Task: estimate the rev-vdW-DF2 result for a freestanding sheet of WMo₂S₆ (tungsten molybdenum sulfide) (+3% biaxial strain in its plane).
Answer: calculated bandgap energy 1.00 eV

Q: What does r²SCAN give for monoclinic Na₂AuGaF₆ (sodium gold gallium fluoride) [C2/m] (remark: doubtful)?
A: The directionally averaged hole effective mass (harmonic mean) is 4.990 m0.

Task: estimate the LDA result for Ba2SrSb2 [P-3m1].
Answer: volume 39.7 A^3/atom

Task: estimate the GW (G₀W₀@r²SCAN) result for orthorhombic C₆H₆O₇ [P2₁2₁2₁] (at 2 GPa).
Answer: calculated bandgap energy 7.84 eV

Q: What does PBEsol+D3(BJ)-ATM give for K4WO5 [I4] (+2% biaxial strain in the (110) plane)?
A: The ΔE vs. the undeformed cell is 2.737 meV per atom and the ⟨σ_∥⟩ (tension positive) is 1.233 GPa.

Task: estimate the r²SCAN result for tetragonal BFe₅Ge₂ [I4/mcm] (+1% biaxial strain in the (100) plane).
Answer: calculated bandgap energy 0.00 eV

Task: estimate the HSE06 result for rhombohedral BiRbSTe [R3m].
Answer: volume 33.5 A^3/atom

Q: What does HSE06 give for rhombohedral CaCdO₆SeZn [R3]?
A: The heat of formation is -1.38 eV atom⁻¹.

Q: What does BEEF-vdW give for tetragonal Al₂OSi [I4̄2d]?
A: The near-Fermi-level density of states (DOS, window half-width ≈ 0.2 eV) is 0.060 states/eV per atom.

Task: estimate the HSE06 result for Cu3AuIn5Sn3 [Cm].
Answer: calculated bandgap energy 0.00 eV

Q: What does PBEsol give for TiC [P-6m2]?
A: The heat of formation is -0.22 eV atom⁻¹.
Experiment gives TiC (Fm-3m) a formation enthalpy of -183.4 kJ/mol, or -0.9504 eV/atom (298 K).

Q: What does HSE06 give for trigonal O₈S₂SrZn [P3̄]?
A: The electron effective mass m* is 0.52 m0.

Q: What does SevenNet-0+D3(BJ) (machine-learned potential) give for tetragonal LiHg₂TlO₄ (lithium mercury thallium oxide) [I4̄2m]?
A: The lowest zone-center optical phonon frequency (negative if imaginary) is 37.00 cm^-1.

Task: estimate the PBEsol result for rhombohedral Sc-Ir-Ga compound ScIr₂Ga₄ [R3̄m].
Answer: lowest zone-center optical phonon frequency (negative if imaginary) 70.76 cm^-1

Task: estimate the r²SCAN+rVV10 result for triclinic C₁₀H₁₂N₂O₈S₂ [P1̄] (at 2 GPa) (remark: doubtful: the cell isn't fully relaxed).
Answer: volume 9.2 A^3/atom
Experimentally, C10H12N2O8S2 (P-1) at ambient pressure has a volume of 10.53 Å³/atom (diffraction).

Q: What does r²SCAN+D3(BJ) give for AgGaSTe [P3m1]?
A: The volume is 23.5 A^3/atom.

Q: What does r²SCAN give for tetragonal ZrTiCoSi₂ (zirconium titanium cobalt silicide) [I4̄m2]?
A: The bulk elastic modulus is 151 GPa.

Q: What does HSE06 give for tetragonal C₃N₂V₂Zr₃ [I4/mmm]?
A: The calculated bandgap energy is 0.00 eV.

Q: What does LDA give for hexagonal BiGeRb [P6₃mc] (remark: doubtful: it includes the strain energy of another functional's geometry)?
A: The heat of formation is -0.18 eV atom⁻¹.

Q: What does PBEsol give for monoclinic Al₂La₂N₂PdPt [P2₁/m]?
A: The heat of formation is -1.20 eV atom⁻¹.

Q: What does SevenNet-l3i5 (machine-learned potential) give for NbCoCu4 [F-43m] (-1.5% biaxial strain in the (001) plane)?
A: The volume is 12.5 A^3/atom.

Task: estimate the optB88-vdW result for HfZrRuCo [F-43m].
Answer: near-Fermi-level density of states (DOS, window half-width ≈ 0.2 eV) 0.634 states/eV per atom, mean magnitude of the group velocity on the Fermi surface 3.777 10⁵ m/s, spin polarisation near the Fermi level 29.00 % and largest local spin magnetic moment μ_spin 0.924 Bohr magnetons

Task: estimate the SevenNet-0 (machine-learned potential) result for orthorhombic HfLa₂Li₂Pt₄Zr [C222].
Answer: volume 21.3 A^3/atom

Task: estimate the HSE06 result for hexagonal Co-Rh-Ni compound Co₄RhNi [P6̄m2].
Answer: magnetic moment per atom 1.61 Bohr magnetons per atom